compound & symmetry & functional & remark & B_0 [GPa] & observed \\
\hline
Pt3Cd & P-6m2 & PET-OMat-S (machine-learned potential) & - & 185 & - \\
Ta3W2Mo & Cmmm & hybrid DFT (HSE06) & - & 256 & - \\
PdRu7Si4 & I-42m & DFT (PBEsol) & - & 230 & - \\
Mg6SeTe5 & R3 & MACE-MPA-0+D3(BJ) (machine-learned potential) & - & 42 & - \\
Rb2LiAlCl6 & Fm-3m & MACE-MPA-0 (machine-learned potential) & - & 25 & - \\
IrAuCu2 & R3m & PET-OMat-S (machine-learned potential) & - & 182 & - \\
MgZn6Se7 & R3m & PET-OMat-S (machine-learned potential) & - & 54 & - \\
InN & F-43m & DFT (r2SCAN) & - & 140 & InN (P63mc): bulk modulus = 126 GPa (powder) \\
RhCu3 & Cmmm & PET-OMat-S (machine-learned potential) & - & 168 & - \\
LaAlCl6 & Fm-3m & PET-MAD-S 1.6 (machine-learned potential) & - & 43 & - \\
LaCu4In2 & I4/mmm & DFT (PBEsol) & doubtful: the cell is unstable against strain in DFT & 97 & - \\
AgYAl4 & Immm & SevenNet-l3i5 (machine-learned potential) & doubtful: it relaxed to a cell whose proportions differ from the given one's by over 8% & 68 & - \\
ordered GaP0.25As0.5Sb0.25 & Pmm2 & PET-OMAD-S (machine-learned potential) & - & 62 & - \\
CuAgV2O6 & R3 & DFT (PBEsol) & - & 134 & - \\
BAl4As4Sb & Imm2 & PET-MAD-S 1.6+D3(BJ) (machine-learned potential) & - & 74 & - \\
Hf3N & R-3c & DFT (PBEsol) & - & 160 & - \\
Ge7S3Se4 & R3m & PET-OMAD-S (machine-learned potential) & - & 46 & - \\
ordered SrTe0.75S0.25 & Pm-3m & PET-OMat-S+D3(BJ) (machine-learned potential) & - & 38 & - \\
ScZr2Al & I-4m2 & DFT (PBEsol) & - & 91 & - \\
L12 YAl3 & - & DFT (r2SCAN) & - & 82 & - \\
LaCoSn5 & P4/mmm & PET-OMat-S (machine-learned potential) & - & 63 & - \\
LaScCo4Ni2C2 & I4/mmm & DFT (PBEsol) & - & 200 & - \\
ordered SnSe1.5Te0.5 & P3m1 & HSE06+D3(BJ) & - & 39 & - \\
wolframite-type InNbO4 & - & DFT (r2SCAN) & - & 182 & bulk modulus = 179 GPa (powder, synchrotron X-ray diffraction under pressure) \\